Simulation summary

Crystal, Symmetry, Case, expt., Functional, Remark, Result
CuPt-ordered InP0.5As0.5, -, "(11-20) face, thickness t = 8.4 Å", -, PBEsol, -, surface energy 0.60 J/m2
Ge2Ni3Pt3Si, Pm, -, -, RPBE, -, density of states within about 0.4 eV of the Fermi level 0.309 states/eV per atom
SSn3Te2, P-3m1, "(10-10) face, thickness t = 15.0 Å", -, PBEsol, -, ionization potential 4.28 eV
ordered Hf0.5Zr0.5O2, I4_1/a, -, -, RPBE, doubtful: it includes the strain energy of another functional's geometry, formation energy -3.24 eV/atom
tin oxide (SnO), Pmn2_1, "isolated sheet, 4 monolayers", "SnO (P4/nmm): electron affinity 3.8 eV (printed film about 4 nm thick, UPS)", HSE06@PBE, -, electron affinity 3.20 eV
indium vanadium oxide (InVO4), Cmcm, -, volume 13.53 Å³/atom (diffraction), PBEsol, -, volume 13.6 Å³/atom
Ru-Al compound Ru2Al3, -, "film, in (001) orientation,, thickness ≈ 14 Å, Ti substituted for the outermost Al", -, PBE, -, density of states within about 0.2 eV of the Fermi level 0.608 states/eV per atom; spin polarisation near the Fermi level 4.06 %; largest spin moment on one atom 0.190 μB
aluminum boride (AlB2), P6/mmm, "(11-20) face, thickness t = 10.5 Å", -, PBEsol, -, surface energy 2.32 J/m2
Ga-Al compound GaAl6, C2/m, "V_{Ga}×, 35-atom supercell, Al-rich conditions", -, PBEsol, -, formation energy 0.56 eV
tetragonal ZrOS, P4/nmm, -, -, MACE-MPA-0 (machine-learned potential), -, formation energy -2.51 eV/atom
tantalum iron antimonide (TaFeSb), I-4m2, "V_{Ta}×, biaxially strained by -0.5% in the (001) plane (ordered-cell indices), supercell of 24 atoms, chemical potentials of the pure elements", -, PBEsol, -, formation energy 3.27 eV
β-AlGaO3, -, "(001) face, thickness t = 5.6 Å", -, HSE06@PBE, -, ionization potential 8.01 eV